Computed values

Within DFT (r2SCAN), YbNi2As2 [No. 139] ((100) biaxial strain, ε = -1%) (remark: doubtful) is found to have a length of lattice vector c of 9.804 Å. RbNaMoF6 [P312] was studied in DFT (PBEsol) (remark: doubtful), where its length of lattice vector c equals 5.780 Å. Li4SrCS [No. 187] was studied in DFT (r2SCAN) (remark: doubtful), where its length of lattice vector c equals 6.944 Å. Hf2Si [No. 140] (+1.5% strain applied along the [100] axis) was studied in DFT (r2SCAN), where its length of lattice vector c equals 5.149 Å, its volumetric mass density equals 11.45 g/cm^3, its mean nearest-neighbour distance equals 2.720 Å, its shortest Si–neighbor distance in the first coordination shell equals 2.575 Å, its maximum first-shell Si–neighbour separation r_max equals 2.806 Å and its average transverse strain equals -0.351 %. Measurements on unstrained Hf2Si (I4/mcm) find c = 5.21 Å (powder) and a density of 11.685 g/cm³ (X-ray). Within DFT (PBEsol), Cr3GaC2 [P63/mmc] (+1% uniaxial strain along [11-20]) is found to have a length of lattice vector c of 16.93 Å, a volumetric mass density of 6.858 g/cm^3, a mean nearest-neighbour distance of 2.056 Å, a shortest C–neighbor distance in the first coordination shell of 1.913 Å, a maximum first-shell C–neighbour separation r_max of 2.047 Å and an average transverse strain of -0.266 %. Bi2CN2O2 [P-3m1] (-2.4% biaxial strain in the (10-10) plane) was studied in hybrid DFT (HSE06), where its length of lattice vector c equals 7.994 Å, its volumetric mass density equals 7.632 g/cm^3, its mean nearest-neighbour distance equals 1.802 Å, its shortest N–neighbor distance in the first coordination shell equals 1.223 Å, its maximum first-shell N–neighbour separation r_max equals 1.223 Å and its lattice strain Δd/d0 of the (10-10) planes equals 2.808 %. Within DFT (r2SCAN), Ba2FeF6 [I4/mmm] (no spin) (remark: doubtful) is found to have a length of lattice vector c of 16.23 Å. Within DFT (r2SCAN), ordered In0.4Ga0.6N [No. 160] (-0.5% strain applied along the [11-20] axis) is found to have a length of lattice vector c of 41.10 Å, a volumetric mass density of 6.474 g/cm^3, a mean nearest-neighbour distance of 1.994 Å, a shortest In–neighbor distance in the first coordination shell of 2.098 Å, a maximum first-shell In–neighbour separation r_max of 2.175 Å and an average transverse strain of 0.138 %. Within DFT (r2SCAN), H4FeO2Cl2 [C2/m] (+3% uniaxial strain along [001]) is found to have a length of lattice vector c of 3.692 Å. As measured, H4FeO2Cl2 (C2/m) has b = 8.548, c = 3.637 Å (X-ray diffraction, on the paper's own axes). MgZn6Te7 [R3m] (+0.75% biaxial strain in the (11-20) plane) was studied in DFT (r2SCAN), where its length of lattice vector c equals 75.45 Å, its volumetric mass density equals 5.259 g/cm^3, its mean nearest-neighbour distance equals 2.666 Å, its shortest Mg–neighbor distance in the first coordination shell equals 2.736 Å, its maximum first-shell Mg–neighbour separation r_max equals 2.814 Å and its lattice strain Δd/d0 of the (11-20) planes equals -0.513 %. Within DFT (r2SCAN), ScCuPb [No. 189] ((10-10) biaxial strain, ε = -1.6%) is found to have a length of lattice vector c of 4.308 Å, a volumetric mass density of 8.909 g/cm^3, a mean nearest-neighbour distance of 2.773 Å, a shortest Pb–neighbor distance in the first coordination shell of 2.682 Å, a maximum first-shell Pb–neighbour separation r_max of 2.959 Å and a lattice strain Δd/d0 of the (10-10) planes of 1.559 %. Mo2O3 [No. 167] (+2% strain applied along the [11-20] axis) was studied in DFT (r2SCAN), where its length of lattice vector c equals 16.73 Å, its volumetric mass density equals 7.520 g/cm^3, its mean nearest-neighbour distance equals 2.052 Å, its shortest O–neighbor distance in the first coordination shell equals 2.052 Å, its maximum first-shell O–neighbour separation r_max equals 2.138 Å and its average transverse strain equals -0.560 %. Within hybrid DFT (HSE06), RbNaAg2Te2 [P-3m1] (remark: doubtful: two programs disagree under PBEsol) is found to have a length of lattice vector c of 9.098 Å. HoPo [No. 139] ((001) biaxial strain, ε = +3%) was studied in DFT (PBEsol), where its length of lattice vector c equals 6.532 Å, its volumetric mass density equals 9.156 g/cm^3, its mean nearest-neighbour distance equals 3.167 Å and its shortest Ho–neighbor distance in the first coordination shell equals 3.167 Å. Ga6AlAs6Sb [No. 160] ((11-20) biaxial strain, ε = -3%) was studied in DFT (r2SCAN), where its length of lattice vector c equals 67.48 Å, its volumetric mass density equals 5.328 g/cm^3, its mean nearest-neighbour distance equals 2.416 Å, its shortest Ga–neighbor distance in the first coordination shell equals 2.396 Å, its maximum first-shell Ga–neighbour separation r_max equals 2.584 Å and its lattice strain Δd/d0 of the (11-20) planes equals 1.868 %. GeC [No. 194] (-1.2% strain applied along the [0001] axis) was studied in r2SCAN+rVV10 (remark: doubtful: two programs disagree under rev-vdW-DF2), where its length of lattice vector c equals 7.120 Å. KIn2TiCl6 [No. 146] (-1% strain applied along the [1-100] axis) was studied in DFT (PBEsol), where its length of lattice vector c equals 18.06 Å, its volumetric mass density equals 3.051 g/cm^3, its mean nearest-neighbour distance equals 2.593 Å, its shortest In–neighbor distance in the first coordination shell equals 3.047 Å and its maximum first-shell In–neighbour separation r_max equals 3.241 Å. Within HSE06+D3, HgO [No. 154] ((10-10) biaxial strain, ε = -1.5%) is found to have a length of lattice vector c of 8.718 Å, a volumetric mass density of 10.64 g/cm^3, a mean nearest-neighbour distance of 2.034 Å, a shortest Hg–neighbor distance in the first coordination shell of 2.034 Å, a maximum first-shell Hg–neighbour separation r_max of 2.035 Å and a lattice strain Δd/d0 of the (10-10) planes of 1.001 %. Experimentally, unstrained HgO (P3121) has a = 3.577, c = 8.681 Å (diffraction). Experimentally, unstrained HgO (trigonal, P3121) has a density of 11.14 g/cm³. ZnO [R3m] (-2% biaxial strain in the (10-10) plane) was studied in hybrid DFT (HSE06), where its length of lattice vector c equals 30.97 Å, its volumetric mass density equals 5.724 g/cm^3, its mean nearest-neighbour distance equals 1.972 Å, its shortest Zn–neighbor distance in the first coordination shell equals 1.972 Å, its maximum first-shell Zn–neighbour separation r_max equals 1.979 Å and its lattice strain Δd/d0 of the (10-10) planes equals 2.163 %. Experiment gives unstrained ZnO (zincite, P63mc) a density of 5.68 g/cm³ (specific gravity). Ti5Te4 [I4/m] (-0.8% biaxial strain in the (100) plane) was studied in DFT (r2SCAN), where its length of lattice vector c equals 3.727 Å, its volumetric mass density equals 6.417 g/cm^3, its mean nearest-neighbour distance equals 2.792 Å, its shortest Ti–neighbor distance in the first coordination shell equals 2.774 Å, its maximum first-shell Ti–neighbour separation r_max equals 2.964 Å and its lattice strain Δd/d0 of the (100) planes equals 0.933 %. In the lab, unstrained Ti5Te4 (tetragonal, I4/m) shows a = 10.164, c = 3.772 Å. Within DFT (PBEsol), Co4Sn [No. 166] (remark: doubtful) is found to have a length of lattice vector c of 29.30 Å. NaLaTi2O6 [No. 123] ((100) biaxial strain, ε = +2%) was studied in DFT (r2SCAN), where its length of lattice vector c equals 7.983 Å, its volumetric mass density equals 4.884 g/cm^3, its mean nearest-neighbour distance equals 2.104 Å, its shortest La–neighbor distance in the first coordination shell equals 2.670 Å, its maximum first-shell La–neighbour separation r_max equals 2.745 Å and its lattice strain Δd/d0 of the (100) planes equals -1.236 %. BaCu2O2 [I41/amd] (+1% uniaxial strain along [100]) was studied in DFT (r2SCAN), where its length of lattice vector c equals 10.02 Å, its volumetric mass density equals 5.941 g/cm^3, its mean nearest-neighbour distance equals 1.989 Å, its shortest Ba–neighbor distance in the first coordination shell equals 2.612 Å, its maximum first-shell Ba–neighbour separation r_max equals 2.894 Å and its average transverse strain equals -0.247 %. In the lab, unstrained BaCu2O2 (I41/amd) shows a = 5.722, c = 10.064 Å (diffraction). ordered NiGe0.5Si0.5 [No. 129] ((001) biaxial strain, ε = -1.5%) was studied in DFT (PBEsol), where its length of lattice vector c equals 9.643 Å, its volumetric mass density equals 7.646 g/cm^3, its mean nearest-neighbour distance equals 2.340 Å, its shortest Ge–neighbor distance in the first coordination shell equals 2.404 Å, its maximum first-shell Ge–neighbour separation r_max equals 2.765 Å and its lattice strain Δd/d0 of the (001) planes equals 1.125 %. Within DFT (r2SCAN), IrGe4 [No. 152] (+2% strain applied along the [11-20] axis) is found to have a length of lattice vector c of 7.772 Å, a volumetric mass density of 9.076 g/cm^3, a mean nearest-neighbour distance of 2.552 Å, a shortest Ge–neighbor distance in the first coordination shell of 2.529 Å, a maximum first-shell Ge–neighbour separation r_max of 3.146 Å and an average transverse strain of -0.553 %. In the lab, unstrained IrGe4 (hexagonal, P3121) shows a = 6.211, c = 7.77 Å. Within DFT (r2SCAN), CeNi2P2 [No. 139] ((100) biaxial strain, ε = +1.6%) (remark: doubtful) is found to have a length of lattice vector c of 9.476 Å and a maximum first-shell P–neighbour separation r_max of 2.416 Å. Within DFT (r2SCAN), ScRhSnAl4 [No. 123] ((100) biaxial strain, ε = -1%) is found to have a length of lattice vector c of 6.756 Å, a volumetric mass density of 5.054 g/cm^3, a mean nearest-neighbour distance of 2.634 Å, a shortest Sc–neighbor distance in the first coordination shell of 2.951 Å, a maximum first-shell Sc–neighbour separation r_max of 3.018 Å and a lattice strain Δd/d0 of the (100) planes of 0.492 %. TaP [No. 109] ((100) biaxial strain, ε = +1.5%) was studied in DFT (r2SCAN), where its length of lattice vector c equals 11.59 Å, its volumetric mass density equals 10.97 g/cm^3, its mean nearest-neighbour distance equals 2.542 Å, its shortest P–neighbor distance in the first coordination shell equals 2.538 Å, its maximum first-shell P–neighbour separation r_max equals 2.554 Å and its lattice strain Δd/d0 of the (100) planes equals -1.182 %. Measurements on unstrained TaP (I41md) find a = 3.318, c = 11.339 Å (295 K, powder X-ray diffraction). Measurements on unstrained TaP (tetragonal, I41md) find a density of 11.15 g/cm³. Within DFT (r2SCAN), La2TiZnAs2O2 [No. 115] (-0.75% strain applied along the [100] axis) is found to have a length of lattice vector c of 9.263 Å, a volumetric mass density of 6.194 g/cm^3, a mean nearest-neighbour distance of 2.462 Å, a shortest As–neighbor distance in the first coordination shell of 2.555 Å, a maximum first-shell As–neighbour separation r_max of 2.565 Å and an average transverse strain of 0.215 %. Y3MoO6 [No. 148] ((10-10) biaxial strain, ε = +3%) was studied in DFT (r2SCAN) (remark: doubtful: a missing or small moment may come from starting with too little spin, or none), where its length of lattice vector c equals 9.699 Å, its volumetric mass density equals 5.645 g/cm^3, its mean nearest-neighbour distance equals 2.137 Å, its shortest Mo–neighbor distance in the first coordination shell equals 1.929 Å, its maximum first-shell Mo–neighbour separation r_max equals 2.229 Å and its lattice strain Δd/d0 of the (10-10) planes equals -3.387 %. TiRhCu2 [No. 139] (-3% strain applied along the [100] axis) was studied in DFT (r2SCAN), where its length of lattice vector c equals 8.221 Å, its volumetric mass density equals 8.897 g/cm^3, its mean nearest-neighbour distance equals 2.513 Å, its shortest Cu–neighbor distance in the first coordination shell equals 2.513 Å, its maximum first-shell Cu–neighbour separation r_max equals 2.747 Å and its average transverse strain equals 1.300 %. Sr3Ag2Zn2P4 [P-3m1] (-2.4% biaxial strain in the (10-10) plane) was studied in DFT (r2SCAN), where its length of lattice vector c equals 15.02 Å, its volumetric mass density equals 5.139 g/cm^3, its mean nearest-neighbour distance equals 2.625 Å, its shortest Ag–neighbor distance in the first coordination shell equals 2.459 Å, its maximum first-shell Ag–neighbour separation r_max equals 2.478 Å and its lattice strain Δd/d0 of the (10-10) planes equals 1.439 %.